Calculated properties

MgCdZn2O4 [I-4], N substituting for O, 1 in 16 by HSE06 => substitution energy E_sub 5.1 eV
AuInLaPd [R3m] by PBEsol => volume per atom 22 Å³ per atom
GaAl4B3N8 [Cm], neutral N vacancy (site 2 of 8), 32-atom cell by r2SCAN => M_tot per cell 1 μB, largest on-site spin moment 0.143 μB
FeCo3Ga2 [P4/mmm], Zn substituting for Fe, 1 in 4 by PBEsol => substitution energy E_sub 0.0 eV
scheelite scandium orthovanadate, gallium replacing vanadium, 1 in 8 by MS0 => theoretical largest E_g near the Fermi energy 2.196 eV, theoretical ε(lowest unoccupied) − ε(highest occupied) 0.000 eV; vs measured: undoped ScVO4 (I41/amd): optical gap = 3.49 eV (77 K, lowest band of the luminescence excitation spectrum)
V2CuGa [P21/m], (010) surface, 9.4 Å film by HSE06 => theoretical bandgap energy 0.0 eV
ordered GaP0.5As0.5 [Pmc21] by HSE06 => ρ 4.715 g/cm³, mean NN distance 2.388 Å, cell length a 3.929 Å, b-axis lattice constant 6.803 Å, unit-cell parameter c 6.466 Å, average bond length from As to its 4 closest atoms 2.448 Å
CrRh4 [I4/m], (110) facet, 12.6 Å film by PBEsol => total magnetic moment per atom 0.2 μ_B/atom
CsIO3 [Pmn21], N substituting for O (5-fold site), 1 in 18 by r2SCAN+rVV10 (remark: doubtful: it includes the strain energy of another functional's geometry) => substitution energy E_sub 4.9 eV
La4YSn3 [I4/mcm] by PBEsol (remark: without LO-TO splitting) => highest phonon wavenumber at q = 0 (without LO–TO splitting) 183 1/cm
Cu2InSc2 [P4/mbm], (100) facet, 14.3 Å film by r2SCAN => N(E) within ~0.2 eV of E_F 0.806 states/eV per atom
CoGa5Rh4 [P4/mmm], (110) facet, 8.4 Å film by HSE06 (remark: doubtful: it includes the strain energy of another functional's geometry) => surface energy γ 1.4 J m-2
Al3Pt2 [P-3m1], gallium replacing platinum, 1 in 18 by MACE-MPA-0 (machine-learned potential) => substitution energy E_sub 2.7 eV
BaSrCdAs2 [Cmc21], (110) surface, 8.7 Å film by LDA => IP 3.2 eV
AsFe3 [P63/mmc], (10-10) facet, 13.0 Å film by r2SCAN (remark: doubtful) => surface energy γ 1.0 J m-2
Au2Cu3InSn6 [R-3], (11-20) facet, 11.2 Å film by HSE12s => theoretical bandgap energy 0.0 eV